Simulation summary

Formula & Symmetry & Method & Result & measured \\
\hline
rhombohedral CdNi2TeO6 & R3 & hybrid DFT (HSE06) & computed minimum vertical gap between the valence and conduction bands 3.01 eV; computed band-gap energy (incl. SOC) 2.88 eV & - \\
tetragonal InP & P42/mnm & hybrid DFT (HSE06) & computed minimum vertical gap between the valence and conduction bands 1.55 eV; computed band-gap energy (incl. SOC) 1.52 eV & InP (cubic (-43m), F-43m): band gap 1.35 eV; InP (phase not stated): band gap 1.35 eV (p-type layer) \\
trigonal K3BrCl2 & P-3m1 & r2SCAN+rVV10 shifted to the HSE06 gap & long-wavelength refractive index 1.57; high-frequency dielectric constant 2.47; refractive index n (λ = 589 nm) 1.59; zero-frequency electronic birefringence Δn(0) 0.001; birefringence at 589 nm 0.001; reciprocal dispersive power 45 & - \\
tetragonal WPt6In & P4/mmm & DFT (r2SCAN) & product of resistivity and electron mean free path along the least favourable axis 28.3 ×10⁻¹⁶ Ω m²; transport spin polarization 43 % & - \\
tetragonal BaAg6Bi2 & P4/mmm & r2SCAN+rVV10 & reflectance at 450 nm 52 %; reflectance at 550 nm 46 %; reflectance at 633 nm 45 %; reflectance at 650 nm 45 % & - \\
tetragonal CaNi4P2 & P42/mnm & DFT (r2SCAN) & unscreened free-electron (Drude) plasma energy 3.34 eV; minimum unscreened plasma energy over polarizations 3.07 eV; lowest-energy plasmon 17.57 eV; −ε′/ε″ (633 nm) 0.30; solar absorptance α_s (opaque) 41 %; T_vis of a 10 nm film 33 % & - \\
monoclinic Y2GaSn2 & C2/m & DFT (r2SCAN) & colour parameter L* 76; CIELAB a* (+ red, − green) 0.00; yellowness (b*) -1; colour coordinate C* (CIELAB) 1 & - \\
cubic Mn5PdS8 & F-43m & DFT (r2SCAN) & imaginary part of the interband dielectric function at 3 eV 9.1; imaginary part of the interband dielectric function at 5 eV 5.2 & - \\
tetragonal La2NiIr4P3 & P-4m2 & DFT (r2SCAN) & La 5d orbital occupancy per atom 2.3; occupied La 5d band centre relative to E_F -3.32 eV; La 4f orbital occupancy per atom 0.2; occupied La 4f band centre relative to E_F -2.35 eV; Ni 3d orbital occupancy per atom 8.8; occupied Ni 3d band centre relative to E_F -2.04 eV & - \\
rhombohedral Hf3Ru4Sb & R-3m & DFT (r2SCAN) & Hf 5d orbital occupancy per atom 2.9; occupied Hf 5d band centre relative to E_F -3.51 eV; Ru 4d orbital occupancy per atom 7.5; occupied Ru 4d band centre relative to E_F -3.13 eV; Sb 5s orbital occupancy per atom 1.4; occupied Sb 5s band centre relative to E_F -11.53 eV & - \\
Sr3OTe2 & C2/c & r2SCAN+rVV10 & bulk elastic modulus 39 GPa & - \\
Ba2CaCo2O6 & R-3m & r2SCAN+U & density ρ 4.79 g cm⁻³ & - \\
monoclinic YZrTaN3 & P21/m & DFT (r2SCAN) & bulk elastic modulus 242 GPa & - \\
orthorhombic RbLi2As & Pmmn & r2SCAN+rVV10 & enthalpy of formation -0.7 eV per atom & - \\
Ti4Ta2Al3N3 & C2/c & DFT (r2SCAN) & Ta-site V_zz 8.41 ×10²¹ V/m²; (V_xx − V_yy)/V_zz at the Ta site 0.01; Ta quadrupolar coupling constant C_Q (absolute value) 645 MHz; maximum tantalum nuclear quadrupole resonance (NQR) frequency 138 MHz & - \\
monoclinic Ra2GeF8 & C2/m & DFT (r2SCAN) & shortest Ge–F bond length 1.80 Å; shortest Ra–F bond length 2.74 Å & - \\
orthorhombic MnNi2 & Pnma & DFT (r2SCAN) & site-resolved magnetic moment (Mn) 3.57 Bohr magnetons & - \\
Na3CeAc2Se6 & C2/m & r2SCAN+rVV10 & magnitude of m_s(Ce) with SOC 1.01 Bohr magnetons & - \\
monoclinic BiScO3 & P21/c & DFT (r2SCAN) & Sc quadrupolar coupling constant C_Q (absolute value) 14.6 MHz; maximum scandium nuclear quadrupole resonance (NQR) frequency 3.02 MHz & - \\
tetragonal Sr3Fe2RhO9 & P4/mmm & r2SCAN+U & site-resolved magnetic moment (Fe) 3.58 Bohr magnetons; site-resolved magnetic moment (Rh) 0.86 Bohr magnetons & - \\
rhombohedral Sn2O3 & R-3 & r2SCAN+rVV10 shifted to the HSE06 gap & refractive index at 589 nm (E ⊥ c) 2.21; n (E ∥ c, λ = 589 nm) 2.11 & - \\
tetragonal Sc3Co2Cu & P4/mmm & DFT (r2SCAN) & Re(ε) at 633 nm 3.8; imaginary part of the dielectric function at 633 nm 14 & - \\
Mn3Ge & Pm-3n & DFT (r2SCAN) & shear modulus G 63.9 GPa; elastic modulus 151 GPa; lateral contraction ratio ν 0.18; density ρ 7.04 g cm⁻³; B 78.8 GPa; universal elastic anisotropy index 0.40 & Mn3Ge (hexagonal, P63/mmc): bulk modulus 66 GPa (resonant ultrasound spectroscopy) \\
orthorhombic Sc3RuB7 & Cmcm & DFT (r2SCAN) & Ru-site V_zz -1.37 ×10²¹ V/m²; (V_xx − V_yy)/V_zz at the Ru site 0.75; Ru quadrupolar coupling constant C_Q (absolute value) 15.3 MHz; maximum ruthenium nuclear quadrupole resonance (NQR) frequency 4.21 MHz & - \\
Cs3Cd2Br5Cl2 & I4/mmm & r2SCAN+rVV10 shifted to the HSE06 gap & direct absorption edge (α = 1 μm⁻¹) 3.23 eV; computed offset of the absorption onset above the band gap 0.44 eV; direct absorption edge (α = 10 μm⁻¹) 4.98 eV; α_dir(589 nm) 0.00 per μm; ideal PCE at 0.5 μm absorber thickness (direct transitions only) 2.2 % & - \\
orthorhombic NbRh6Zn5 & Cmmm & DFT (r2SCAN) & reflection dip wavelength λ_dip 580 nm; reflectance at the dip minimum 52 % & - \\
rhombohedral La6RhIrIn2 & R-3 & DFT (r2SCAN) & La 5d orbital occupancy per atom 2.0; occupied La 5d band centre relative to E_F -2.00 eV; La 4f orbital occupancy per atom 0.2; occupied La 4f band centre relative to E_F -1.98 eV; Rh 4d orbital occupancy per atom 8.3; occupied Rh 4d band centre relative to E_F -3.21 eV & - \\
BaZrO3 & R-3 & DFT (r2SCAN) & Zr quadrupolar coupling constant C_Q (absolute value) 6.78 MHz; maximum zirconium nuclear quadrupole resonance (NQR) frequency 2.04 MHz; O-site V_zz 1.69 ×10²¹ V/m²; (V_xx − V_yy)/V_zz at the O site 0.26; O quadrupolar coupling constant C_Q (absolute value) 1.05 MHz; maximum oxygen nuclear quadrupole resonance (NQR) frequency 0.310 MHz & - \\
trigonal KPuVBr6 & P-31c & r2SCAN+U & magnetization 0.29 T & - \\
rhombohedral Ba4SrIn2 & R-3m & DFT (r2SCAN) & average spin moment per Sr atom including induced moments 0.18 Bohr magnetons; average spin moment per In atom including induced moments 0.10 Bohr magnetons & - \\
triclinic AuTeBr8 & P-1 & r2SCAN+rVV10 & slope of E_g versus pressure -35.5 meV/GPa; computed V(dE_g/dV) 0.44 eV; computed a_V (lowest direct gap) 0.34 eV; B 12.3 GPa & - \\
monoclinic NiCr3(PO4)4 & Pm & r2SCAN+U & shear modulus G 65.1 GPa; elastic modulus 155 GPa; lateral contraction ratio ν 0.19; density ρ 3.82 g cm⁻³; B 84.2 GPa; universal elastic anisotropy index 0.12 & - \\